First-principles data

formula	symmetry	case	theory	remark	result	measured
tetragonal PbZnS2	I4/mcm, No. 140	-	r²SCAN	-	mass per unit volume 6.642 g cm⁻³; mean distance to the closest neighbouring atom 2.568 Å; lattice parameter along the a axis 7.198 Å; cell parameter along the c axis 6.498 Å; average distance from the S site to its 2 nearest neighbors 2.383 Å	-
ScSbSeSTe	-	nanosheet, +2% in-plane biaxial strain	GLLB-SC	-	electron effective mass m* 0.38 m_e	-
monoclinic silicon(IV) oxide	C2, No. 5	sheared by +3.6% between the [100] and [010] axes	SevenNet-0 (machine-learned potential)	-	E(ε) − E(0) 1.067 meV atom⁻¹; shear stress σs 0.556 GPa	-
LiMnAsO4	I-4	-	mBJ	-	electron effective mass m* 0.66 m_e	-
SnSi7	Pmm2	on the lattice of GeSi7	r²SCAN	-	Voigt–Reuss–Hill shear modulus 61.71 GPa; E_VRH 156.3 GPa; Poisson's ratio (Hill) 0.266; isotropic aggregate VP 7.781 km s⁻¹; transverse acoustic velocity vT in polycrystalline form 4.391 km s⁻¹	-
orthorhombic TiGeO4	Cmmm, No. 65	-	SCAN	-	volume 9.9 A^3/atom	-
Heusler FeCo2In	-	(001)-plane biaxial strain: +3%	GGA-PBEsol	doubtful	DOS within ~0.2 eV of EF 0.386 states/eV per atom; near-EF spin polarization 10.69 %	-
HfTiO4	I-4m2	at 2.5 GPa	GGA-PBEsol	-	lattice parameter along the a axis 3.868 Å; cell parameter along the c axis 9.949 Å; mass per unit volume 6.479 g cm⁻³; mean distance to the closest neighbouring atom 1.970 Å; shortest Hf nearest-neighbour distance 2.004 Å; distance from hafnium to the furthest atom in its first coordination sphere 2.127 Å	HfTiO4 (Pbcn) at ambient pressure: density = 7.21 g/cm³
rhombohedral PbZnSe2	R-3m, No. 166	-	GGA-PBEsol	-	mass per unit volume 7.778 g cm⁻³; mean distance to the closest neighbouring atom 2.768 Å; lattice parameter along the a axis 3.988 Å; cell parameter along the c axis 20.02 Å; average distance from the Zn site to its 6 nearest neighbors 2.683 Å	-
otavite (cadmium(II) carbonate)	R-3c, No. 167	biaxially strained by +4.5% in the (0001) plane, cell otherwise fixed	CHGNet 0.3.0 (machine-learned potential)	-	E(ε) − E(0) 28.41 meV atom⁻¹; half-trace of the in-plane stress tensor (compression negative) 7.772 GPa	-
AlB5N5P	P3m1	-	r2SCAN+rVV10	-	volume 10.0 A^3/atom	-
tetragonal WGeSi	P4/mmm, No. 123	-	SevenNet-l3i5 (machine-learned potential)	-	E_f -0.12 eV atom⁻¹	-
tetragonal MgZnO2	P-4m2, No. 115	under 4 GPa	HSE06@PBE	-	calculated band gap 3.85 eV	MgZnO2 (alloy, P63mc): band gap = 4.5 eV (film)
CuPt-ordered In2PAs	-	-	PBE+D4	-	bulk modulus 58 GPa	-
rhombohedral CuGaSTe	R3m, No. 160	uniaxially strained by -2% along [0001]	PET-MAD-S 1.6 (machine-learned potential)	without LO-TO splitting	highest Γ-point phonon frequency 390 1/cm	-
orthorhombic platinum disulphide	Pnnm, No. 58	-	GGA-PBEsol	-	mass per unit volume 8.136 g cm⁻³; mean distance to the closest neighbouring atom 2.390 Å; lattice parameter along the a axis 5.254 Å; length of lattice vector b 5.466 Å; cell parameter along the c axis 3.684 Å; average distance from the Pt site to its 6 nearest neighbors 2.397 Å	PtS2 (P-3m1): density = 7.83 g/cm³
SnSi2Ge3	Imm2	-2% uniaxial strain along [010]	SevenNet-l3i5 (machine-learned potential)	-	E(ε) − E(0) 2.457 meV atom⁻¹; σ (uniaxial, tension positive) -1.639 GPa	-
hexagonal TiSeTe	P-6m2, No. 187	-	LDA	-	DOS within ~0.2 eV of EF 0.623 states/eV per atom	-
orthorhombic CoAgSi2	Pmn2_1, No. 31	-	GGA-PBE	-	DOS within ~0.2 eV of EF 0.440 states/eV per atom	-
rhombohedral iron platinum	R-3m, No. 166	-	AM05	-	volume 13.5 A^3/atom	FePt (P4/mmm): volume = 13.80 Å³/atom (diffraction)
monoclinic KInP2S7	C2, No. 5	-	GGA-PBEsol	doubtful	shortest K nearest-neighbour distance 3.327 Å	-
In4Ga3AlN8	P-4	-	MACE-MPA-0 (machine-learned potential)	-	volume 13.5 A^3/atom	-
RhPtCu2	P4/mmm	-	GGA-PBEsol	-	E_f 0.05 eV atom⁻¹	-
CdZnSe2	R3m	-	HSE06@PBE	-	calculated band gap 1.58 eV	CdZnSe2 (alloy, F-43m): band gap = 2.1 eV (experimental value quoted from Adachi's 2009 compilation)
orthorhombic SrCaSi	Pnma, No. 62	biaxially strained by +2% in the (001) plane, cell otherwise fixed	GGA-PBEsol	-	directional harmonic mean hole mass ⟨1/mh*⟩⁻¹ 0.447 m_e; E(ε) − E(0) 5.747 meV atom⁻¹; half-trace of the in-plane stress tensor (compression negative) 1.567 GPa	-
CsCl-type ZrRu	-	under 20 GPa	RPBE	-	DOS within ~0.2 eV of EF 0.293 states/eV per atom; Fermi velocity averaged over the Fermi surface 6.781 10⁵ m/s	-
RbFeMo2O8	P-3m1	-1.5% uniaxial strain along [1-100]	LDA	-	volume 15.4 A^3/atom	-
scheelite calcium wolframate	-	-	HSE06@PBE	-	calculated band gap 5.95 eV	-
monoclinic CrNi2P2O8	P2_1/c, No. 14	-	PBE+U	-	volume 11.6 A^3/atom	-
TiPt4Al	F-43m	-	MACE-MPA-0 (machine-learned potential)	-	E_f -0.37 eV atom⁻¹	-
orthorhombic LaBCO	-	(001)-plane biaxial strain: +2%	GGA-PBEsol	-	DOS within ~0.4 eV of EF 0.478 states/eV per atom	-
monoclinic IrPtGeSi	P2_1/m, No. 11	-	GGA-PBEsol	-	lattice parameter along the a axis 5.452 Å; length of lattice vector b 3.614 Å; cell parameter along the c axis 6.165 Å; mass per unit volume 13.34 g cm⁻³; mean distance to the closest neighbouring atom 2.425 Å; angle β between the conventional lattice vectors a and c 90.60 deg	-